With HISS, we obtain for UGe3 in Pm-3m a calculated band gap of 0.00 eV. In the lab, it shows a band gap of 0 eV (a metal, no gap).
With PBEsol, we obtain for CaRh3Ge2 in P6/mmm an E_form of -0.73 eV per atom.
Calculations on PtNi7 in P-6m2 (under biaxial strain of +2.4% in the (0001) plane) with PBEsol yield a D(E) averaged from about 0.2 eV below to about 0.2 eV above E_F of 1.979 states/eV per atom, a near-E_F spin polarization of -80.33 %, a maximum local spin moment of 0.716 Bohr magnetons and a ⟨σ_∥⟩ (tension positive) of 8.513 GPa.
Calculations on TiTaFeCo in F-43m (under biaxial strain of -1% in the (001) plane) with LDA yield a D(E) averaged from about 0.2 eV below to about 0.2 eV above E_F of 1.190 states/eV per atom, a mean Fermi velocity ⟨v_F⟩ of 2.819 10⁵ m/s, a near-E_F spin polarization of 3.98 % and a maximum local spin moment of 0.630 Bohr magnetons.
With r2SCAN0, we obtain for SbGaO2Se in P4mm (under biaxial strain of -1.5% in the (001) plane) a calculated band gap of 2.75 eV.
With MACE-MPA-0 (machine-learned potential), we obtain for W2Fe6SiGe3 in I4mm a Voigt–Reuss–Hill shear modulus of 86.10 GPa, a Hill-averaged Young's modulus of 228.4 GPa, a stiffness matrix element C11 of 329.4 GPa, a stiffness matrix element C12 of 122.8 GPa, a stiffness matrix element C13 of 191.8 GPa and a stiffness matrix element C33 of 307.5 GPa.
With PBEsol, we obtain for Ca2IrBiO6 in P-1 (in the Sr2IrBiO6 lattice) a nearest-neighbor distance averaged over all atoms of 2.088 angstrom and an average distance from the Ca site to its 5 nearest neighbors of 2.394 angstrom.
Calculations on IrS2 in R-3m with r2SCAN+D3(BJ) yield an atomic volume of 18.6 Å^3/atom. As measured, IrS2 (Pnma) has a volume of 16.54 Å³/atom (diffraction).
Calculations on AgCuHgGeS4 in Ama2 (on the lattice of AgCuHgGeSe4) with r2SCAN (remark: doubtful: a control may not isolate what it is meant to, or may not be quite as described) yield a D(E) averaged from about 0.4 eV below to about 0.4 eV above E_F of 0.395 states/eV per atom.
With N12, we obtain for Zr4FeNiSb2 in Pm an atomic volume of 19.1 Å^3/atom.
With PBEsol, we obtain for PdAuIn2 in P-3m1 an E_form of -0.35 eV per atom.
With PET-OMat-S (machine-learned potential), we obtain for InV4Cu3O12 in Im-3 a lowest ω_opt(Γ) (< 0 if imaginary) of -28.31 cm^-1.
Calculations on Ti3VN4 in Cmmm (under biaxial strain of -2.25% in the (001) plane, other dimensions fixed) with PBEsol yield a D(E) averaged from about 0.2 eV below to about 0.2 eV above E_F of 0.435 states/eV per atom, a total energy per atom referenced to zero strain of 22.97 meV per atom and a ⟨σ_∥⟩ (tension positive) of -18.93 GPa.
With PBEsol, we obtain for ZnV2O6 in C2/m (in the CdV2O6 lattice) (remark: without LO-TO splitting) a maximum zone-center phonon frequency (no LO-TO splitting) of 915 cm^-1. In the lab, unstrained ZnV2O6 (C2/m) shows a highest zone-centre phonon of 914 cm⁻¹ (powder, Raman).
With TASK, we obtain for BaBi2O4 in Fd-3m (in the BaLu2O4 lattice) a conduction-band effective mass of 0.48 m_0.
With ωB97X, we obtain for Sn3Br4I2 in P-3m1 (under biaxial strain of -2% in the (0001) plane) a calculated band gap of 6.45 eV.